Calculated properties

Zr6GeSb2 (10-10) surface (P-62m, no. 189), 6.5 Å thick film
functional: HSE06
remark: doubtful: it includes the strain energy of another functional's geometry
surface energy: 1.6 J/m2

Mg2MnCl6, 2D sheet
functional: HSE06
ionization potential: 8.0 eV

PdV2S2Se4 (C2/m, no. 12), 2D sheet, 2 monolayers
functional: rVV10
cleavage energy: 0.5 J/m2

Fe3As (0001) surface (P6_3/mmc, no. 194), 10.5 Å thick film
functional: HSE03
calculated band gap: 0.0 eV

SbSeCl (P2_1/m, no. 11), neutral antisite Se on the Sb sublattice (Se_Sb), vs. pure elements, 24 atoms/cell
functional: rev-vdW-DF2
remark: doubtful: it includes the strain energy of another functional's geometry
formation energy: 1.7 eV

ZnSb2 (100) surface (P4_32_12, no. 96), 8.9 Å thick film
functional: HSE12s
remark: doubtful: it includes the strain energy of another functional's geometry
surface energy: 0.5 J/m2

Al (001) surface (P4_132, no. 213), 6.9 Å thick film
functional: PBEsol
surface energy: 1.0 J/m2
measured: Al (Fm-3m): mean surface energy = 1.1 J/m² (300 K, approximate)

CaNi4Si2 (001) surface (P4_2/mnm, no. 136), 7.2 Å thick film
functional: SCAN+rVV10
density of states within about 0.2 eV of the Fermi level: 0.575 states/eV per atom

VPt (110) surface (P4/mmm, no. 123), 9.4 Å thick film
functional: HSE06
density of states within about 0.2 eV of the Fermi level: 0.822 states/eV per atom

Hf2Zr2TiN5 (110) surface (I4mm, no. 107), 9.0 Å thick film
functional: vdW-DF-cx
density of states within about 0.2 eV of the Fermi level: 0.411 states/eV per atom

Ba2Nb2O7 (110) surface (C2/m, no. 12), 12.4 Å thick film
functional: HISS+SOC
ionization potential: 7.8 eV

VO2(R), substitutional Se impurity at the O site (Se_O), doped with 25% selenium
functional: HSE06
net spin moment of the cell: 2.283 μB
largest spin moment on one atom: 1.161 μB

UReB4 (010) surface (Cmmm, no. 65), 9.3 Å thick film
functional: PBEsol
surface energy: 3.0 J/m2

Pb3Se2Te (P2/m, no. 10)
functional: HSE06
shortest distance between two atoms: 3.061 Å

Pb2ZrTiO6 (P4mm, no. 99)
functional: r2SCAN
lattice constant a: 4.012 Å
lattice constant c: 8.488 Å

vacancy-ordered double perovskite Rb2SnCl6
functional: PBEsol
lattice constant a: 10.09 Å
measured: a = 10.137 Å (cubic, 293 K, X-ray diffraction)

SnGe3 (001) surface (Cmcm, no. 63), H-terminated 8.3 Å slab
functional: HSE06
remark: doubtful: it includes the strain energy of another functional's geometry
surface energy relative to the bulk and H2 molecules: 0.310 J/m²

MgCoO3 (10-11) surface (R-3, no. 148), 8.1 Å thick film
functional: r2SCAN
magnetic moment: 0.4 μB/atom

Ta3AlC2 MAX phase
functional: vdW-DF3-opt1
density of states within about 0.4 eV of the Fermi level: 0.199 states/eV per atom

SnGeS3 (P2_1/c, no. 14), 2D sheet, 2 monolayers
functional: rev-vdW-DF2
cleavage energy: 0.4 J/m2

InGaP2 (P1, no. 1), substitutional Si impurity at the Ga site (Si_Ga) (site 2 of 2), substitution level 1/8
functional: r²SCAN+D3(BJ)-ATM
substitution energy: 1.6 eV

BaSr2Si3O9 (R3m, no. 160)
functional: HSE06
energy of mixing from BaSiO3 and SrSiO3 in the R-3m structure: 11.44 meV/atom

Sn3TeSe8, substitutional I impurity at the Se site (I_Se) (next to 3 Sn) in a sheet, substitution level 1/24
functional: HSE06
work function: 4.9 eV

β-InSe (P63/mmc), Co substituting for In, 1 in 16
functional: HSE06+D3
calculated widest gap near the Fermi level: 0.616 eV
calculated gap between filled and empty levels: 0.319 eV
net spin moment of the cell: 2 μB
largest spin moment on one atom: 2.430 μB
measured: undoped InSe (P63/mmc): band gap = 1.27 eV (300 K, optical absorption)